Computed values

crystal; space group; system; theory; remark; result; observed
CdSrBaAs₂; Cmc2₁, No. 36; -; HSE06; -; calculated minimum direct band gap 1.212 eV; -
NbAu₃Se₂Te₂; Cmm2, No. 35; using the Ag₃NbSe₂Te₂ cell parameters; vdW-DF3-opt1; -; calculated minimum direct band gap 1.123 eV; -
rutile germanium(IV) oxide; P4₂/mnm, No. 136; under biaxial strain of +2% in the (110) plane; HSE06; -; calculated minimum direct band gap 3.141 eV; unstrained GeO2 (rutile, P42/mnm): band gap 4.68 eV (10 K, optical absorption)
Zn3S2Te; P3m1; -; GLLB-SC; -; calculated minimum direct band gap 0.853 eV; -
wurtz-stannite CdCu₂SiSe₄; -; -1% strain applied along the [100] axis; HSE06; -; "calculated minimum direct band gap 1.607 eV; E_strain 0.497 meV atom⁻¹; applied uniaxial stress (σ > 0 for tension) -0.700 GPa"; -
AuInI4; I-4; -; optB88-vdW; -; calculated minimum direct band gap 1.528 eV; -
ordered Cd₀.₂₅Zn₀.₇₅Se₀.₇₅Te₀.₂₅; Cm, No. 8; +3% strain applied along the [001] axis; MN12-SX; -; calculated minimum direct band gap 1.116 eV; -
zinc-blende Si₀.₅Ge₀.₅; -; applied [001]–[110] shear of +3.6%; WC; -; calculated minimum direct band gap 1.302 eV; -
zinc-blende cadmium monosulfide; F4̄3m, No. 216; applied [110]–[001] shear of +3%; GW (G₀W₀@r²SCAN); -; calculated minimum direct band gap 2.170 eV; unstrained CdS (sphalerite, F-43m): band gap 2.4 eV
zinc-blende beryllium selenide; -; -; HSE06+D3(BJ); -; calculated minimum direct band gap 5.504 eV; smallest direct gap 5.5 eV (zincblende, direct gap at zone centre)
BiCaS₂Br; C2/m, No. 12; under biaxial strain of +1% in the (010) plane; HSE06; -; calculated minimum direct band gap 2.939 eV; -
germanium(II) selenide (GeSe); R3̄m, No. 166; applied [11̄00]–[112̄0] shear of +1.2%; r²SCAN+rVV10; doubtful: the gap is so narrow that the bands may be crossed or inverted; calculated minimum direct band gap 0.265 eV; unstrained GeSe (Pnma): smallest direct gap 1.15 eV (single crystal, room-temperature absorption)
ordered CsCuS₀.₅Se₀.₅; Amm2, No. 38; -; HISS+SOC; -; calculated minimum direct band gap 3.012 eV; -
KAgSe; P63/mmc; -; HSE06; -; calculated minimum direct band gap 1.048 eV; -
Zn₃CdMg₂O₆; P3m1, No. 156; under biaxial strain of -0.8% in the (101̄0) plane; HSE06; -; calculated minimum direct band gap 3.029 eV; -
HgCs₂ClBr₃; Immm, No. 71; -; RS-DDH; -; calculated minimum direct band gap 4.117 eV; -
perovskite potassium zinc trifluoride; Pm3̄m, No. 221; -; LDA; -; calculated minimum direct band gap 5.458 eV; -
Cu₂CaSiS₄; I4̄2m, No. 121; -; WC; -; calculated minimum direct band gap 1.869 eV; -
Sc5AlN6; Cmmm; -; r²SCAN+D3(BJ)-ATM; -; calculated minimum direct band gap 0.608 eV; -
ordered HgIn₀.₅Al₀.₅I₂; P1, No. 1; under biaxial strain of +2.25% in the (001) plane; HSE06; -; calculated minimum direct band gap 2.921 eV; -
BaLi₂Te₂; P3̄m1, No. 164; -; PBEsol; -; calculated minimum direct band gap 2.432 eV; -
ordered KNa₀.₅Li₀.₅ZnSe₂; C222, No. 21; -; HISS; -; calculated minimum direct band gap 2.961 eV; -
2H-carborundum; P6₃mc, No. 186; -; TASK; -; calculated minimum direct band gap 5.064 eV; SiC (cubic, F-43m): smallest direct gap 6.0 eV (300 K)
BiRb₂SbO₄; C2, No. 5; -1.5% strain applied along the [100] axis; RS-DDH+SOC; -; calculated minimum direct band gap 3.830 eV; -